K₂Ni₁₂As₇ (space group P-6, No. 174) / PBEsol / magnetization M: 0.0 μB/atom
spinel MgSc2Se4 (space group Fd-3m) / DD-r2SCANH with spin-orbit coupling / computed energy gap: 2.3 eV; vs experimental value: optical gap 2.3 eV (a weak edge, below a stronger one near 2.8 eV, at 295 K, from a Tauc plot of absorption, on a powder)
VFeB (space group P-62m, No. 189) / r2SCAN / maximum local magnetic moment: 1.52 μB / spontaneous magnetization: 0.00 T / magnitude of the spin polarization at the Fermi level: 0.00 % / E(lowest non-FM order) − E(FM): -88 meV per magnetic atom
W₂Al (space group P-3m1, No. 164) / r2SCAN / formation energy per atom: 0.0 eV/atom
SnVO₄ (space group I4₁md, No. 109) / r2SCAN / magnetization M: 0.0 μB/atom
Cs₂AsCl₅ (space group I4mm, No. 107) / r2SCAN+rVV10 / ρ_calc: 3.23 g/cm³ / ΔE vs. competing phases: 36 meV/atom / atomisation energy per atom: 3.06 eV/atom
Y₇ScO₁₂ (space group C2/c, No. 15) / G₀W₀@r2SCAN / computed G0W0 band gap: 6.11 eV
Cu₆ZnAl₃ (space group P2₁/m, No. 11) / r2SCAN / mean atomic volume: 12 Å³ per atom
Na3HfNbSi3O12 (space group Cc), (10-1) surface / r2SCAN+rVV10 / surface formation energy: 1.2 J/m²
TaW₇ (space group Im-3m, No. 229), Oᵢ / r2SCAN / relaxation volume Ω_rel of an interstitial oxygen atom: 9.7 Å^3 / change in total magnetic moment of the cell on adding one O atom: 0.00 μB
MnGa₄Al (space group I4/mcm, No. 140) / r2SCAN / elastic shear modulus: 33 GPa / Young's modulus: 85 GPa
BaMoSiO₆ (space group Fddd, No. 70) / r2SCAN / depth of the electron polaron state below the conduction band minimum: 1.97 eV / self-trapping energy of the electron polaron: 0.86 eV / EST (electron localised on a metal or metalloid): 0.86 eV
MgCoAl₄ (space group Pmma, No. 51), (011) surface plane, no spin / r2SCAN / surface formation energy: 1.3 J/m²
Hg2TeSe (space group R3m), (11-20) surface / r2SCAN+rVV10 / surface formation energy: 0.2 J/m²
Pd₈N (space group Fm-3m, No. 225) / r2SCAN / formation energy per atom: 0.1 eV/atom
TaNi₅Cu₂ (space group I4/mmm, No. 139) / r2SCAN / elastic shear modulus: 88 GPa / Young's modulus: 231 GPa